{"compound": "Pb2SnZrO6", "space_group": "P4/mmm", "method": "DFT-PBE", "conduction-band effective mass [m_e]": 0.31}
{"compound": "ordered Ga0.75Al0.25N", "space_group": "Pm", "method": "DFT (r2SCAN)", "conduction-band effective mass [m_e]": 0.22}
{"compound": "Li2AuP", "space_group": "P63/mmc", "system": "+2.4% biaxial strain in the (0001) plane, other dimensions held", "method": "MACE-MPA-0 (machine-learned potential)", "remark": "without LO-TO splitting", "maximum zone-center phonon frequency (no LO-TO splitting) [1/cm]": 387}
{"compound": "AlYScN3", "space_group": "Imm2", "method": "DFT (LDA)", "computed smallest valence-to-conduction band gap at the same k-point [eV]": 0.923}
{"compound": "SrAgNiP2", "space_group": "I-4m2", "method": "DFT-PBE", "average DOS within approximately ±0.2 eV of the Fermi level [states/eV per atom]": 0.299}
{"compound": "Hf2PbSiO8", "space_group": "Pm", "method": "DFT (r2SCAN)", "computed smallest valence-to-conduction band gap at the same k-point [eV]": 1.951}
{"compound": "ordered In0.5Sc0.25Al0.25N", "space_group": "I-4", "system": "on the lattice of In2GaAlN4", "method": "DFT-PBEsol", "conduction-band effective mass [m_e]": 0.34}
{"compound": "InLaSb", "space_group": "I41md", "method": "DFT-PBE", "formation energy from the elements [eV/atom]": -0.60}
{"compound": "GaInO3", "space_group": "Cm", "system": "+3% uniaxial strain along [001], other dimensions held", "method": "rSCAN", "computed band gap [eV]": 1.62, "observed": "unstrained GaInO3 (β-Ga2O3 type, C2/m): band gap 3.3 eV (approximate)"}
{"compound": "PbReO3", "space_group": "P63mc", "method": "DFT (r2SCAN)", "remark": "doubtful: it includes the strain energy of another functional's geometry", "formation energy from the elements [eV/atom]": -1.22}
{"compound": "LaOH", "space_group": "Fddd", "method": "DFT-PBE", "conduction-band effective mass [m_e]": 0.58}
{"compound": "Bi2SnTe4", "space_group": "I-4m2", "system": "at 1 GPa", "method": "PET-OMAD-S (machine-learned potential)", "V/N [A^3/atom]": 33.1}
{"compound": "SiGa", "space_group": "F-43m", "method": "DFT-PBEsol", "computed band gap [eV]": 0.00}
{"compound": "V2SrC2", "space_group": "P4mm", "system": "no spin", "method": "DFT-PBE", "average DOS within approximately ±0.4 eV of the Fermi level [states/eV per atom]": 0.733, "ΔE with respect to the FM-initialized state [meV per V atom]": 2.50}
{"compound": "Zr3Si3N8", "space_group": "P-6", "method": "hybrid DFT (HSE06)", "computed band gap [eV]": 3.24}
{"compound": "NbZrHf2N4", "space_group": "P2/m", "system": "+1.2% biaxial strain in the (001) plane", "method": "SevenNet-0 (machine-learned potential)", "E_strained − E_unstrained [meV/atom]": 2.717, "avg. in-plane stress (+ = tension) [GPa]": 3.019}
{"compound": "zinc-blende AlP", "space_group": "F-43m", "system": "+1% biaxial strain in the (110) plane", "method": "DFT-PBEsol", "V/N [A^3/atom]": 20.7}
{"compound": "ordered Sn0.5Si0.5Sb", "space_group": "P4/mmm", "method": "DFT-PBEsol", "average DOS within approximately ±0.2 eV of the Fermi level [states/eV per atom]": 0.572}
{"compound": "NbTiSr2O6", "space_group": "P4/mmm", "method": "WC", "V/N [A^3/atom]": 12.5}
{"compound": "MoPd6Si6", "space_group": "P6/mmm", "method": "r2SCAN+rVV10", "formation energy from the elements [eV/atom]": -0.23}
{"compound": "Mg3ZnO4", "space_group": "R-3m", "method": "GW (G₀W₀@PBE)", "computed smallest valence-to-conduction band gap at the same k-point [eV]": 5.144}
{"compound": "CuSiO3 (copper metasilicate)", "space_group": "Pmn21", "system": "at 1 GPa", "method": "PBE+D3(BJ)", "V/N [A^3/atom]": 11.9, "observed": "CuSiO3 (R-3) at ambient pressure: volume 15.50 Å³/atom (diffraction)"}
{"compound": "PbLi2GeS4", "space_group": "I-4", "method": "PBE+D3(BJ)", "conduction-band effective mass [m_e]": 0.93}
{"compound": "ordered ZrGe0.5Si0.5S", "space_group": "P-4m2", "system": "+1.6% biaxial strain in the (001) plane", "method": "BLYP", "V/N [A^3/atom]": 19.0}
{"compound": "Ga2Al2GeO8", "space_group": "C2/m", "system": "+1% uniaxial strain along [010], other dimensions held", "method": "DFT-PBEsol", "harmonic average of the effective mass of holes over crystal directions [m_e]": 2.831, "E_strained − E_unstrained [meV/atom]": 1.153, "longitudinal stress in uniaxial tension (+) or compression (−) [GPa]": 3.736}
{"compound": "ordered Mg0.25Cd0.25Zn0.5Se", "space_group": "Pm", "method": "HSE06@PBE", "computed band gap [eV]": 2.08}
{"compound": "CdGeS2", "space_group": "I4/mcm", "system": "+3.6% biaxial strain in the (001) plane, other dimensions held", "method": "DFT-PBE", "remark": "doubtful: it includes the strain energy of another functional's geometry", "E_strained − E_unstrained [meV/atom]": -11.38}
{"compound": "Pd2CoFe2", "space_group": "I4mm", "method": "DFT-PBEsol", "density [g/cm^3]": 10.12, "mean NN distance [Å]": 2.477, "unit-cell parameter a [Å]": 2.775, "lattice constant c [Å]": 16.34, "average nearest-neighbor distance at the 12-coordinate Pd site [Å]": 2.716}
{"compound": "tetragonal bismuth oxide bromide", "space_group": "P4/nmm", "method": "DFT (LDA)", "V/N [A^3/atom]": 20.0, "observed": "volume 20.64 Å³/atom (diffraction)"}
{"compound": "Ta2GeC", "space_group": "P3m1", "method": "DFT-PBE", "DOS(EF) [states/eV per atom]": 0.576, "mean magnitude of the group velocity on the Fermi surface [10⁵ m/s]": 3.478}
{"compound": "YSc2N3", "space_group": "C2/m", "method": "DFT-PBEsol", "formation energy from the elements [eV/atom]": -1.97}
{"compound": "InScYN3", "space_group": "I4mm", "method": "DFT-PBE", "bulk modulus B [GPa]": 162}